WMoS4 in P-6m2; r²SCAN+rVV10; cell volume per atom 18.1 A^3/atom
Lu1 Mo2 V1 in P2/m, No. 10; PBE; cell volume per atom 17.5 A^3/atom
LaAgO2 in P-6m2, -1.5% biaxial strain in the (0001) plane; PBEsol; cell volume per atom 17.3 A^3/atom
Pb2 S1 Te1 in P4/mmm, No. 123, external pressure of 1 GPa; PET-OMAD-S (machine-learned potential); cell volume per atom 29.4 A^3/atom
C40 CrSi<sub>2</sub>; LDA; cell volume per atom 11.3 A^3/atom [experimental value: volume 12.02 Å³/atom (diffraction)]
HfCrCN in P3m1; r²SCAN; cell volume per atom 10.2 A^3/atom
Sn5 Ti3 V3 in P6<sub>3</sub>/mmc, No. 194; PBE; cell volume per atom 18.8 A^3/atom
Na2 Nb1 O6 Ta1 in Pmm2, No. 25, external pressure of 12 GPa; r²SCAN; cell volume per atom 11.7 A^3/atom
Br3 Ru1 in P6<sub>3</sub>/mcm, No. 193; PBE+D3(BJ); cell volume per atom 25.9 A^3/atom [experimental value: volume 26.69 Å³/atom (293 K, diffraction)]
ZrNb2Mo3Co7 in R3m; SevenNet-l3i5 (machine-learned potential); cell volume per atom 13.4 A^3/atom
M'-LuTaO<sub>4</sub> in P2/c, No. 13; PBEsol; cell volume per atom 11.8 A^3/atom [experimental value: volume 11.92 Å³/atom (diffraction)]
MoSiC2 in P3m1; PBE; cell volume per atom 11.7 A^3/atom